Calculated properties

With DFT (PBEsol), we obtain for La4LuSc3O12 (space group P-1) a V/N of 13.4 Å³/atom.

Calculations on orthorhombic TaWO₅ (tantalum tungsten oxide) (space group Amm2) (under biaxial strain of +3% in the (100) plane) with DFT (PBEsol) yield a maximum distance from O to its first-shell neighbors of 2.183 Å and a strain perpendicular to the (100) plane of -0.310 %.

Calculations on hexagonal OsBC (space group P6̄m2) with DFT (PBE) yield a V/N of 9.4 Å³/atom.

Calculations on monoclinic In₃AlB₂N₆ (space group Cm) (under an applied pressure of 2.5 GPa) with DFT (PBEsol) yield a V/N of 10.8 Å³/atom.

With DFT (PBEsol), we obtain for tetragonal TiCo₂Ni intermetallic (space group P4/mmm) a net magnetic moment μ of 0.39 μB/atom.

With DFT-LDA, we obtain for orthorhombic Sn₅GeSi₄ (space group Imm2) (under biaxial strain of -3% in the (001) plane) (remark: doubtful: the gap is so narrow that the bands may be crossed or inverted) a calculated smallest valence-to-conduction band gap at the same k-point of 0.559 eV.

Calculations on hexagonal zirconium trichloride (ZrCl₃) (space group P6₃/mcm) with rev-vdW-DF2 (remark: doubtful: the k-points may have missed a band edge, or a crossing of bands) yield a density of states within about 0.2 eV of the Fermi energy of 0.262 states/eV per atom.

Calculations on θ-alumina (space group C2/m) (ε_biax = -4.5% in the (001) plane, all other strains zero) with r2SCAN meta-GGA yield an electron effective mass m* of 0.43 m₀.

Calculations on CsCl-type CuZr (under biaxial strain of -1.5% in the (111) plane) with EAM (force field) yield a V/N of 16.4 Å³/atom.

With PET-OMat-S (machine-learned potential), we obtain for rhombohedral In₃Al₂As₂Sb₃ (space group R3m) (under biaxial strain of -1% in the (0001) plane) a V/N of 30.7 Å³/atom.

With DFT (PBEsol), we obtain for orthorhombic Cs₂MnTe₂ (cesium manganese telluride) (space group Ibam) a V/N of 42.0 Å³/atom. In experiments on it, the volume is 43.20 Å³/atom (diffraction).

With PBE+U, we obtain for monoclinic V₃CrO₆ (vanadium chromium oxide) (space group C2) a net magnetic moment μ of 0.00 μB/atom.

With DFT (PBE), we obtain for GeSi7 (space group R3m) a calculated smallest valence-to-conduction band gap at the same k-point of 1.342 eV.

With rev-vdW-DF2, we obtain for monoclinic Ge₂SeTe (space group P2₁/m) (shear strain of +2.4% between the [010] and [100] directions) a calculated smallest valence-to-conduction band gap at the same k-point of 0.302 eV.

Calculations on LaNi2B2C (space group I4/mmm) with PET-OMat-S (machine-learned potential) yield a formation enthalpy of -0.46 eV/atom.

Calculations on orthorhombic SrPbHf₂O₆ (strontium lead hafnium oxide) (space group Amm2) (uniaxial ε_[010] = -2.4%, ε⊥ = 0) with r²SCAN+rVV10 yield a calculated smallest valence-to-conduction band gap at the same k-point of 3.916 eV.

Calculations on rhodium (Rh) with DFT-LDA yield a density of states within about 0.2 eV of the Fermi energy of 1.217 states/eV per atom, an average Fermi velocity of 6.431 10⁵ m/s, a Voigt–Reuss–Hill shear modulus of 184.2 GPa, a Young's modulus (Voigt–Reuss–Hill average) of 463.3 GPa, a C11 of 502.2 GPa and a C12 of 226.2 GPa. In the lab, Rh (Fm-3m) shows a shear modulus of 149.9 GPa, a Young's modulus of 373 GPa (fcc), a C11 of 413 GPa (single crystal) and a C12 of 194 GPa (single crystal).

Calculations on rhombohedral BiSbTe₃ (space group R3m) (uniaxial ε_[112̄0] = -4.5%, ε⊥ = 0) with r²SCAN+D4 yield a calculated band gap of 0.00 eV.

With PBE+U, we obtain for trigonal PbZn₅Se₃Te₃ (space group P3m1) a V/N of 28.1 Å³/atom.

With HSE06@PBE, we obtain for Sn3GeTe4 (space group R3m) a calculated smallest valence-to-conduction band gap at the same k-point of 0.194 eV.

With MACE-MPA-0 (machine-learned potential), we obtain for HgSiNAs (space group P3m1) (remark: without LO-TO splitting) a top zone-centre optical mode of 805 cm^-1.

With PET-OMat-S (machine-learned potential), we obtain for monoclinic TiIr₂NiSi₄ (titanium iridium nickel silicide) (space group Pm) (shear strain of +1.12% between the [100] and [010] directions) an E_strained − E_unstrained of 0.125 meV/atom and a τ_shear of 0.254 GPa.

With DFT (PBEsol), we obtain for β′-AuZn (under biaxial strain of -1% in the (001) plane) a V/N of 15.3 Å³/atom. Experiment gives unstrained AuZn (Pm-3m) a volume of 16.23 Å³/atom (diffraction).

With AM05, we obtain for hexagonal carbon dioxide (CO₂) (space group P6₂22) (under an applied pressure of 6 GPa) (remark: doubtful) a direction-averaged hole mass mh (harmonic mean) of 1.678 m₀.